r2SCAN gives La-site Sr (SrLa) in fergusonite LaNbO₄ (1 out of 4) a total spin magnetic moment of the cell of 1 μB and a largest on-site spin moment of 0.078 μB.

LDA gives Cl substituting for Se in Ga2SeTe2 (space group Cc) (1 in 6) (remark: doubtful: it includes the strain energy of another functional's geometry) a substitution energy E_sub of -0.24 eV.

PBEsol gives ordered Ba₀.₅Sr₀.₅ZnSn (space group P3̄m1) a bulk elastic modulus of 41 GPa.

PET-OMAD-S (machine-learned potential) predicts that Nb₃W₂Mo₂ (space group R3̄m) (remark: without LO-TO splitting) has a highest phonon wavenumber at q = 0 (without LO–TO splitting) of 237 1/cm.

HSE06 gives Ca-site Sn (Sn_Ca) (site 2 of 2) in Ca₃V₂O₈ (space group C2/m) (1 out of 12) a calculated widest band gap in the vicinity of the Fermi level of 4.144 eV and a calculated occupied-unoccupied gap of 4.144 eV. In the lab, undoped Ca3V2O8 (R3c) shows an optical gap of 3.55 eV (powder, UV-vis diffuse reflectance onset).

r2SCAN+D3(BJ)-ATM predicts that Y₆Sc₄Al₂PN₁₁ (space group P1) has a calculated widest band gap in the vicinity of the Fermi level of 0.680 eV and a calculated occupied-unoccupied gap of 0.680 eV.

r2SCAN gives Sc₃RuGa₂Al₃ (space group P6̄2m) a unit cell dimension a of 6.632 Å, a c of 4.154 Å, a mass density of 4.790 g cm⁻³, a mean NN distance of 2.657 Å and a mean separation ⟨d⟩ between aluminum and its 6 closest neighbors of 2.632 Å.

PET-OMat-S (machine-learned potential) predicts that ordered In₀.₅Ga₀.₂₅Al₀.₂₅Te (space group I4̄2m) (remark: without LO-TO splitting) has a highest phonon wavenumber at q = 0 (without LO–TO splitting) of 300 1/cm.

r2SCAN gives ordered ZnAl₀.₂₅In₀.₇₅NO (space group P1) a me* of 0.14 mₑ.

r2SCAN predicts that the (11-20) surface of Ta4CN3 (space group P-6m2) (7.4 Å film) has a work function Φ of 4.57 eV.

PBEsol predicts that the (1 0 0) surface plane of SrNi₂Si₂N (space group I4/mmm) (slab thickness = 7.6 Å) has a γ_surf of 1.55 J/m^2.

optPBE-vdW predicts that the (1 0 0) surface plane of Sr₂MnTeO₆ (space group I4/m) (slab thickness = 11.2 Å) (remark: not the ground state) has a largest on-site spin moment of 3.531 μB.

PBEsol gives MnRuNiAl (space group F4̄3m) a volume per atom of 12.4 Å³ per atom.

rev-vdW-DF2+SOC predicts that Ta4Cr (space group I4/m) has a calculated energy band gap of 0.00 eV.

r2SCAN gives Ti substituting for V in VRh3 (space group Pm-3m) (1 in 8) a substitution energy E_sub of -1.16 eV.

vdW-DF-C09 predicts that the (010) surface of Fe2HfSi2 (space group Pbcm) (10.4 Å film) (remark: doubtful) has a DOS within ~0.2 eV of EF of 0.611 states/eV per atom, a spin polarization near the Fermi level of -8.24 % and a largest on-site spin moment of 1.250 μB.

PBEsol predicts that a neutral Sr vacancy (Vac_Sr) (site 1 of 2) in Sr₃HfV₂O₉ (space group P3̄m1) (30-atom host supercell) has a DOS within ~0.4 eV of EF of 0.239 states/eV per atom, a spin polarization near the Fermi level of 32.52 %, a total spin magnetic moment of the cell of 1.623 μB and a largest on-site spin moment of 0.393 μB.

vdW-DF-cx predicts that Mg-site In (InMg) (14-fold site) in Ca₂Mg₃Y (space group P4/mmm) (1 out of 12) has a DOS within ~0.4 eV of EF of 0.863 states/eV per atom.

r2SCAN+rVV10 gives a neutral Co vacancy (VCo) in LaCoN₃ (space group C2/m) (30-atom host supercell) a total spin magnetic moment of the cell of 1 μB and a largest on-site spin moment of 1.253 μB.

r2SCAN+SOC gives Ba₂LiAgCu₂As₄ (space group P4̄m2) (remark: doubtful: it includes the strain energy of another functional's geometry) a mixing energy relative to BaAgCuAs₂ and BaLiCuAs₂ in the P4/nmm structure of -12.78 meV/atom.

HISS predicts that the (0 0 1) surface plane of CoVO₄ (space group C2/m) (slab thickness = 5.9 Å) has a net spin moment of 0.33 μ_B/atom.

MACE-MPA-0 (machine-learned potential) gives a neutral Ir vacancy (VIr) (next to 8 Co and 4 Rh) in Ir₂RhCo₄Ni (space group P4/mmm) (32-atom supercell, elemental reference states) an E_form of 1.70 eV.

SCAN+rVV10 predicts that a neutral W vacancy (site 3 of 3) in VW3Se8 (space group Pmm2) (24-atom cell, from the pure elements) (remark: doubtful: the cells may be in different spin or electronic states, so their differences needn't come from the stated change) has an E_form of 4.70 eV.

rVV10 gives an isolated sheet of Ag₂CdP₂S₆ (space group C2/c) (1 ML) (remark: doubtful) a mh* (harmonic average over directions) of 0.521 mₑ.

PBEsol gives a neutral Si-on-Ni antisite defect (SiNi) (13-fold site) in Ni₂Si (space group Pmmn) (36-atom host supercell) a DOS within ~0.4 eV of EF of 0.390 states/eV per atom.

r2SCAN predicts that Ir-site Pd (PdIr) (next to 6 Ir and 6 Ta) in Ta₄Ir₅ (space group I4/mmm) (1 out of 15) has a unit cell dimension a of 8.499 Å, a c of 3.935 Å, an average distance from the dopant site to its 12 nearest neighbors of 2.798 Å and an atomic volume change ΔΩ/Ω0 of 0.135 %.

r2SCAN gives a neutral Ni vacancy (next to 4 In and 8 Ni) in TaNi6In (space group P4/mmm) (32-atom cell) (remark: doubtful: the average over energy may be far from the value at the Fermi level itself, and can even change the other way) a DOS within ~0.4 eV of EF of 0.443 states/eV per atom.

SG4 predicts that La substituting for Ba (site 2 of 2) in BaSb (space group P-62m) (1 in 18) (remark: doubtful: it includes the strain energy of another functional's geometry) has a substitution energy E_sub of -0.14 eV.

LDA predicts that ordered NiRuCo₂Si₁.₅Ge₀.₅ (space group Pm) has a net spin moment of 0.10 μ_B/atom.

HSE06 gives HfIrGe (space group P63mc) a calculated energy band gap of 0.00 eV. In the lab, HfIrGe (Pnma) shows a band gap of 0 eV (a metal, no gap).

PBEsol gives a neutral Se vacancy (VSe) (site 2 of 2) in ordered NaAlS₀.₅Se₁.₅ (space group C2) (48-atom host supercell) a maximum atomic displacement in the host lattice of 0.848 Å.

PET-OMAD-S (machine-learned potential) gives RhPt₈Pd₂ (space group C2/m) a polycrystalline shear modulus in the Voigt-Reuss-Hill approximation of 62.93 GPa, a Young's modulus E in the Hill approximation of 174.7 GPa, a Poisson's ratio (Voigt–Reuss–Hill average) of 0.388, a polycrystalline P-wave velocity of 4.234 km s⁻¹, a polycrystalline transverse sound velocity of 1.810 km s⁻¹ and a Debye temperature from elastic constants of 248.4 K.